DFT results

MACE-MPA-0 (machine-learned potential) gives tetragonal ordered Si2.5Ge0.5C2 (I-4m2, #119) a Voigt–Reuss–Hill shear modulus of 87.18 GPa, an aggregate Young's modulus Y (VRH) of 223.4 GPa, a C11 of 330.5 GPa, a C12 of 45.55 GPa, a C13 of 127.6 GPa and a C33 of 271.4 GPa. DFT-LDA gives A15 vanadium-gallium a near-Fermi-level density of states (DOS, window half-width ≈ 0.2 eV) of 1.894 states/eV per atom. r2SCAN meta-GGA predicts that β-tin(IV) nitride (started as P63) has a theoretical density of 5.859 g cm⁻³, a nearest-neighbor distance averaged over all atoms of 2.032 Å, a lattice constant a of 8.856 Å, a c lattice constant of 3.440 Å and a shortest Sn–X distance (X any atom) of 2.028 Å. In experiments on Sn3N4 (γ, spinel, Fd-3m), the density is 7.42 g/cm³. DFT (PBE) predicts that rhombohedral ordered Cd0.5Zn0.5O (R3m, #160) (-1.5% biaxial strain in the (10-10) plane) has a wavenumber of the lowest-lying optical phonon at the Brillouin zone centre (negative if imaginary) of 57.97 1/cm. r2SCAN meta-GGA gives WTiO4 (Cmmm) a near-Fermi-level density of states (DOS, window half-width ≈ 0.2 eV) of 0.592 states/eV per atom. DFT (PBEsol) gives tetragonal copper zinc tin sulfide (Cu2ZnSnS4) (I-42m, #121) (+1.5% biaxial strain in the (110) plane) a lattice constant a of 5.383 Å, a c lattice constant of 10.93 Å, a theoretical density of 4.611 g cm⁻³, a nearest-neighbor distance averaged over all atoms of 2.314 Å, a minimum first-shell distance around Zn of 2.343 Å and a largest Zn–ligand distance in the first coordination shell of 2.357 Å. Measurements on unstrained Cu2ZnSnS4 (I-42m) find a = 5.434, c = 10.856 Å (single crystal, single-crystal diffraction). Measurements on unstrained Cu2ZnSnS4 (kesterite, I-42m) find a density of 4.567 g/cm³ (powder, X-ray density, X-ray diffraction). DFT (PBE) gives trigonal AgInAu2Sn intermetallic (P3m1, #156) (at 2 GPa) an atomic volume of 21.9 A^3/atom. MACE-MPA-0+D3(BJ) (machine-learned potential) predicts that tetragonal barium strontium zirconium oxide BaSrZr2O6 (P4/mmm, #123) (-2.4% biaxial strain in the (110) plane) has an atomic volume of 14.4 A^3/atom. DFT (PBE) gives orthorhombic strontium zirconium oxide (SrZrO3) (Imma, #74) (remark: doubtful: it includes the strain energy of another functional's geometry) an E − E(Pnma) of 5.24 meV/atom. BLYP predicts that AuCu3O2 (R-3m) (at 2.5 GPa) has a m_e* of 0.90 m0. DFT (PBEsol) gives rhombohedral GaAl6As5Sb2 (R3m, #160) a ΔH_f of -0.30 eV/atom. DFT (PBE) gives trigonal ordered Si0.5Ge0.25Sn0.25 (P3m1, #156) (+3% biaxial strain in the (0001) plane) a lattice strain perpendicular to the (0001) planes of -0.904 %.